Computed values

Formula; Symmetry; System; Method; Remark; Result; measured
CrNbC2; P-6m2; (11-20) surface, 5.8 Å film; r2SCAN; doubtful; work function Φ 3.83 eV; -
Mn-V-Bi compound MnVBi2; P-3m1; (11-20) surface, 4.2 Å film; PET-OMat-S (machine-learned potential); -; surface formation energy 0.47 J/m^2; -
Al4Sb3As; P-43m; Zn substituting for Al, 1 in 16; PET-MAD-S 1.6+D3(BJ) (machine-learned potential); -; ΔE_sub 0.50 eV; -
Mo3 S3 Te5 W1; P1; Cl-for-S substitution (site 3 of 3), 1 in 6; r2SCAN+rVV10; -; "cell length a 3.405 Å; unit cell dimension b 5.866 Å; cell length c 14.11 Å; average distance from the impurity site to the 3 nearest atoms 2.498 Å; change in cell volume per atom 0.365 %"; -
rutile vanadium dioxide; P42/mnm; (001) surface, 4.2 Å film; r2SCAN; -; calculated energy gap 0.30 eV; bulk VO2 (monoclinic): band gap = 0.7 eV (semiconducting phase below 68 C)
Mo-Mn compound MoMn; Cmmm; (100) surface, 10.9 Å film; PBEsol; -; work function Φ 3.37 eV; -
F1 Mg1 N1 Zn1; P-6m2; (11-20) surface, 7.0 Å film; PBEsol; -; "average nearest-neighbor distance ⟨dNN⟩ 1.944 Å; separation of the film's two opposite outermost atomic planes 5.741 Å; minimum nearest-neighbour distance 1.866 Å"; -
Al1 B4 Ga1 N6; Cm; Zn-for-Al substitution, 1 in 6; PBE; -; "calculated widest DOS gap near the Fermi level EF 3.964 eV; calculated energy gap between occupied and unoccupied states 0.000 eV"; -
MnFeP2S6; C2; sheet, 1 layer; rev-vdW-DF2; -; "average nearest-neighbor distance ⟨dNN⟩ 2.143 Å; height difference Δz between the highest and lowest atoms 3.155 Å; cell length a 5.912 Å"; -
MnFeTe2 (manganese iron telluride); P-3m1; (10-10) surface, 3.6 Å film; PBE; -; net spin moment 1.59 μB/atom; -
SnSi2 (tin silicide); I41/amd; (101) surface, 4.0 Å film, hydrogen-capped; PBEsol; -; "film thickness t between the outermost non-hydrogen atom centers 2.997 Å; shortest distance between non-H atoms 2.326 Å"; -
cubic diamond (carbon); -; substitutional O, 1 in 54; PBE; -; "cell length a 3.588 Å; average distance from the impurity site to the 4 nearest atoms 1.727 Å; change in cell volume per atom 1.358 %"; -
SnBiSbTe4; R3m; sheet, 1 layer; HSE06; doubtful; EA 4.22 eV; -
tin disulfide; Fd-3m; (001) surface, 7.9 Å film; PW91; -; ionisation energy 6.05 eV; SnS2 (2H polytype, hexagonal layered, P-3m1): ionisation energy = 6.44 eV (single crystal, (001) face, 300 K, XPS valence band and secondary electron cut-off)
WMoSe4; Pmma; sheet, 1 layer; PBE+D3(BJ); doubtful; electron effective mass 0.68 m₀; -
ilmenite-type LiAsO3; R-3; Ge substituting for As, 1 in 8; LDA; -; ΔE_sub 0.95 eV; -
TaSnS4 (tantalum tin sulfide); -; Y-for-Ta substitution in a sheet, 1 in 6; PBEsol; doubtful; ΔE_sub -2.12 eV; -
AlGaP2; P-4m2; -; PBE; -; "polycrystalline shear wave velocity 3.916 km s⁻¹; elastic-constant Debye temperature TD 468.5 K"; -
PbBr2; -; sheet; r2SCAN; -; ionisation energy 7.35 eV; -
Mn-Fe-Co compound Mn2Fe2Co; C2/m; (110) surface, 11.1 Å film; PBEsol; -; "density of states N(E) averaged over approximately EF ± 0.2 eV 1.417 states/eV per atom; near-EF spin polarization 15.13 %; largest local spin magnetic moment μ_spin 2.475 Bohr magnetons"; -
ZrO2; Pca21; (010) surface, 10.2 Å film; r2SCAN; -; surface formation energy 1.91 J/m^2; ZrO2 (amorphous): mean surface energy = 0.5 J/m² (surface in air, drop solution calorimetry)
CoNi3Si8 (cobalt nickel silicide); Pmmm; neutral vacant Si site (next to 1 Co and 3 Ni), 24-atom cell, from the pure elements; LDA; -; defect formation enthalpy ΔHf 1.73 eV; -
V-Co-Cu compound VCoCu; Imm2; (010) surface, 3.5 Å film; PBE; -; work function Φ 4.04 eV; -
palladium; Fm-3m; -; PBE; doubtful; density of states N(E) averaged over approximately EF ± 0.4 eV 1.572 states/eV per atom; -
CdZnO2 (cadmium zinc oxide); Pmn21; (010) surface, 6.1 Å film; r2SCAN; -; ionisation energy 5.64 eV; -
Ir-Al compound IrAl2; P4/mmm; -; vdW-DF-cx; -; density of states N(E) averaged over approximately EF ± 0.4 eV 0.328 states/eV per atom; -
Ge2 Si4 W3; C2/m; (010) surface, 4.6 Å film; RPBE; -; density of states N(E) averaged over approximately EF ± 0.2 eV 0.754 states/eV per atom; -
Ga3AlO6 (gallium aluminum oxide); R3; -; PBE; -; "calculated widest DOS gap near the Fermi level EF 2.998 eV; calculated energy gap between occupied and unoccupied states 2.998 eV"; Al0.5Ga1.5O3 (alloy, monoclinic beta, C2/m): band gap = 5.15 eV (film, XPS energy loss onset)
rhombohedral perovskite BiAlO3; -; neutral vacant O site, 40-atom cell, from the pure elements; PBEsol; -; defect formation enthalpy ΔHf 4.99 eV; -
TiSi; Cmmm; (010) surface, 6.2 Å film; LDA; -; density of states N(E) averaged over approximately EF ± 0.2 eV 0.753 states/eV per atom; -
Ag1 O1 P1 Th1; P4/nmm; (100) surface, 4.0 Å film; PBEsol; -; ionisation energy 4.02 eV; -
CaCdCl4; C2/m; sheet, 2 layers; PBE+D3; -; EA 3.88 eV; -